Computed values

CrLiS2 in I41/amd by hybrid DFT (HSE06) → computed least direct gap 1.64 eV
Si2I2Br3 in P-1 by hybrid DFT (HSE06) → computed least direct gap 3.38 eV
tetragonal strontium nickel tungstate by DFT (r2SCAN) → computed least direct gap 2.59 eV [experiment: optical gap 3.17 eV (from a Tauc plot for direct transitions, at room temperature, by diffuse reflectance, on a powder)]
RbTl3CO3Cl2 in Pm by hybrid DFT (HSE06) → computed least direct gap 3.69 eV
CrPdRbF6 in P4/nmm by r2SCAN+U → computed least direct gap 2.23 eV
LaLi3As2 in P-3m1 by hybrid DFT (HSE06) → computed least direct gap 1.38 eV
KAgSe in P63/mmc by HSEsol → computed least direct gap 0.98 eV, density 4.69 g/cm³, energy above competing phases -26 meV/atom [experiment: KAgSe (PbFCl type, P4/nmm): density 4.84 g/cm³ (X-ray density, X-ray diffraction)]
BNI in P21/c by hybrid DFT (HSE06) → computed least direct gap 1.47 eV, computed band gap with spin-orbit coupling 1.33 eV